Simulation summary

With WC, we obtain for W2RuCu in I4/mmm a density of states within about 0.2 eV of the Fermi level of 0.817 states/eV per atom and a mean Fermi velocity of 3.405 10⁵ m/s.

Calculations on Ti2Cd in I4/mmm (-0.8% biaxial strain in the (001) plane) with PBEsol yield a density of states within about 0.2 eV of the Fermi level of 0.608 states/eV per atom, a mean Fermi velocity of 2.996 10⁵ m/s, a Drude plasma energy (mean over directions) of 3.510 eV, a Drude plasma energy (in the basal plane) of 3.660 eV, a Drude plasma energy (along c) of 3.190 eV and a resistivity times mean free path, ρλ (mean over directions) of 15.85 10⁻¹⁶ Ω m².

With r2SCAN, we obtain for WGeC2 in P3m1 a density of states within about 0.2 eV of the Fermi level of 0.220 states/eV per atom, a mean Fermi velocity of 5.552 10⁵ m/s, a Drude plasma energy (mean over directions) of 3.948 eV, a Drude plasma energy (in the basal plane) of 3.853 eV, a Drude plasma energy (along c) of 4.131 eV and a resistivity times mean free path, ρλ (mean over directions) of 19.18 10⁻¹⁶ Ω m².

With PBE, we obtain for C15 ZrZn2 a density of states within about 0.2 eV of the Fermi level of 1.253 states/eV per atom.

With optB88-vdW, we obtain for TaGeC2 in R3m a density of states within about 0.2 eV of the Fermi level of 0.333 states/eV per atom and a mean Fermi velocity of 4.558 10⁵ m/s.

Calculations on Pt2Cu in P-3m1 with rVV10 yield a density of states within about 0.2 eV of the Fermi level of 1.055 states/eV per atom and a mean Fermi velocity of 4.332 10⁵ m/s.

Calculations on InAg2Sb in P-6m2 with optB88-vdW yield a density of states within about 0.2 eV of the Fermi level of 0.406 states/eV per atom and a mean Fermi velocity of 8.496 10⁵ m/s.

With PBE, we obtain for lutetium in P6_3/mmc a density of states within about 0.2 eV of the Fermi level of 1.734 states/eV per atom and a mean Fermi velocity of 2.901 10⁵ m/s.

Calculations on ordered Hf0.75Zr0.25N in P-6m2 with r2SCAN (remark: doubtful) yield a density of states within about 0.2 eV of the Fermi level of 0.263 states/eV per atom.

With r2SCAN, we obtain for MgSnP in P4/nmm a density of states within about 0.2 eV of the Fermi level of 0.161 states/eV per atom.

With r2SCAN, we obtain for TiWRuC in P-6m2 (constrained to the HfWRuC lattice) a density of states within about 0.2 eV of the Fermi level of 0.552 states/eV per atom.

Calculations on H-phase Ti2CS with LDA yield a density of states within about 0.2 eV of the Fermi level of 0.241 states/eV per atom.

With SCAN, we obtain for Mg2Ge in I4/mcm a density of states within about 0.2 eV of the Fermi level of 0.372 states/eV per atom.

With r2SCAN, we obtain for TiGa2 in P6/mmm a density of states within about 0.2 eV of the Fermi level of 0.705 states/eV per atom, a mean Fermi velocity of 3.104 10⁵ m/s, a spin polarisation near the Fermi level of 51.69 % and a largest spin moment on one atom of 0.495 μB.

Calculations on palladium(II) sulfide in P6_3/mmc with PBE yield a density of states within about 0.2 eV of the Fermi level of 0.523 states/eV per atom and a mean Fermi velocity of 4.143 10⁵ m/s.

Calculations on copper (uniaxially strained by +2% along [111]) with PBE yield a density of states within about 0.2 eV of the Fermi level of 0.294 states/eV per atom, a mean Fermi velocity of 11.24 10⁵ m/s, a Drude plasma energy (mean over directions) of 9.050 eV, a Drude plasma energy (in the basal plane) of 9.064 eV, a Drude plasma energy (along c) of 9.022 eV and a resistivity times mean free path, ρλ (mean over directions) of 6.801 10⁻¹⁶ Ω m². When unstrained Cu (Fm-3m) is measured, the plasma energy is 9.3 eV (optical constants), the plasma energy is 8.8 eV (Drude fit to optical data) and the plasma energy is 8.9 eV.